Within PBE, FeCo3S8 (R-3) (-1% biaxial strain parallel to (0001)) is found to have a lattice constant a of 7.665 Å, a lattice constant c of 9.554 Å, a density of 5.013 g/cm³, a mean distance to the nearest neighbour of 2.207 Å, a shortest distance from S to its first shell of neighbours of 2.169 Å and a longest distance from S to its first shell of neighbours of 2.304 Å. α-PbO2-type tin(IV) oxide (Pbcn) was studied in PBEsol (remark: doubtful), where its volume equals 12 Å³/atom. In the lab, SnO2 (P42/mnm) shows a volume of 11.92 Å³/atom (diffraction). Within LDA, TaW2Mo2C5 (P-6m2) (P-6m2 configuration, 7% heteroatomic pairs) (remark: doubtful: it includes the strain energy of another functional's geometry) is found to have an energy relative to the P3m1 order with 20% unlike pairs of -0.220 meV/atom. Within HSE06@PBE, SnHf3O8 (P3m1) is found to have a calculated smallest direct gap of 5.628 eV.